| crystal | symmetry | case | observed | functional | remark | result |
|---|---|---|---|---|---|---|
| Nb4NaO5F | P4/mmm, tetragonal | - | - | SevenNet-l3i5 (machine-learned potential) | - | elastic constant C44 24.06 GPa; Poisson's ratio (Hill average) 0.330; longitudinal speed of sound in a polycrystal 6.349 km/s; transverse speed of sound in a polycrystal 3.198 km/s; elastic Debye temperature 448.9 K |
| NiCo2Fe2 | C2/m, monoclinic | - | - | DFT-PBE | - | density of states within about 0.2 eV of the Fermi level 0.937 states/eV per atom; spin polarisation near the Fermi level -64.50 %; largest spin moment on one atom 2.599 μB |
| Ga3InO6 | R3, rhombohedral | - | (In0.25Ga0.75)2O3 (alloy): band gap 4.55 eV (film) | HSE06@PBE | - | theoretical band gap 3.37 eV |
| GeSi3O8 | P3m1 | - | - | RPBE | doubtful: it includes the strain energy of another functional's geometry | formation energy -2.33 eV/atom |
| Cd2SeTe | P-4m2 | +3% biaxial strain in the (001) plane, other dimensions held | - | optB88-vdW | without LO-TO splitting | highest zone-center phonon frequency 140 cm-1 |
| CdPbTe2 | I4/mcm, tetragonal | - | - | DFT-r2SCAN | - | theoretical band gap 0.47 eV |
| CdZnO2 | P4/mmm, tetragonal | (100) in-plane biaxial strain of +2.4% | - | DFT-r2SCAN | - | density of states within about 0.2 eV of the Fermi level 0.051 states/eV per atom; energy relative to the unstrained cell 10.20 meV/atom; mean in-plane stress, positive in tension 5.820 GPa |
| Ga2HgS4 | P-42m, tetragonal | - | - | PET-OMAD-S+D3(BJ) (machine-learned potential) | - | formation energy -0.65 eV/atom |
| AlInAsP | P3m1, trigonal | - | - | PET-MAD-S 1.6 (machine-learned potential) | - | formation energy -0.47 eV/atom |
| trigonal Te | P3_221, trigonal | - | - | r2SCAN+D3(BJ) | - | lowest optical phonon at the zone centre (negative if imaginary) 88.86 cm⁻¹ |
| MoTiN2 | P-3m1, trigonal | at p = 15 GPa | - | DFT-PBEsol | - | volume 9.2 Å³/atom |
| NaLi2F3 | P21/m | - | - | DFT-PBEsol | - | energy relative to the P2/m order -21.17 meV/atom |
| Ga5AlN6 | P31m | -1% uniaxial strain along [11-20] | - | HSE06@PBE | - | theoretical smallest direct gap 3.320 eV |
| SnSSe | P3m1, trigonal | ordered, space group P3m1, 40% unlike pairs | SnSSe (alloy, P-3m1): band gap 1.59 eV (nanostructure, diffuse reflectance) | rev-vdW-DF2 | - | theoretical band gap 0.33 eV |
| Ga3InP4 | Amm2, orthorhombic | - | - | GFN1-xTB (tight binding) | - | lowest optical phonon at the zone centre (negative if imaginary) 53.15 cm⁻¹ |
| CaCl2 | Fm-3m, cubic | - | - | SevenNet-0 (machine-learned potential) | - | bulk modulus 38 GPa |
| Al4CoNd | Pmma, orthorhombic | - | - | DFT-PBEsol | - | volume 17.1 Å³/atom |
| TiZrPb2O6 | I4mm, tetragonal | (001) in-plane biaxial strain of -1.6% | - | DFT (LDA) | - | hole mass (harmonic mean over directions) 0.482 m_e |
| PbSi7C8 | R3m, rhombohedral | - | - | PET-OMAD-S (machine-learned potential) | - | formation energy 0.06 eV/atom |
| ScBN2 | P3m1, trigonal | - | - | rev-vdW-DF2 | - | mean electron effective mass 1.00 m_e |
| ZnGeCrO4 | Pnma, orthorhombic | - | - | PBE+U | - | volume 12.2 Å³/atom |
| AlScO3 | R32, rhombohedral | at p = 8 GPa | - | revPBE | doubtful | hole mass (harmonic mean over directions) 1.237 m_e |
| Sn2GeSiO8 | Cmmm, orthorhombic | (001) in-plane biaxial strain of +4.5% | - | DFT-HSE06 | - | theoretical band gap 2.42 eV |
| GaAlO3 | C2/m | on the lattice of InAlO3 | GaAlO3 (alloy, R-3c): band gap 6.45 eV (film, XPS energy-loss onset) | HSE06@PBE | - | theoretical smallest direct gap 3.551 eV |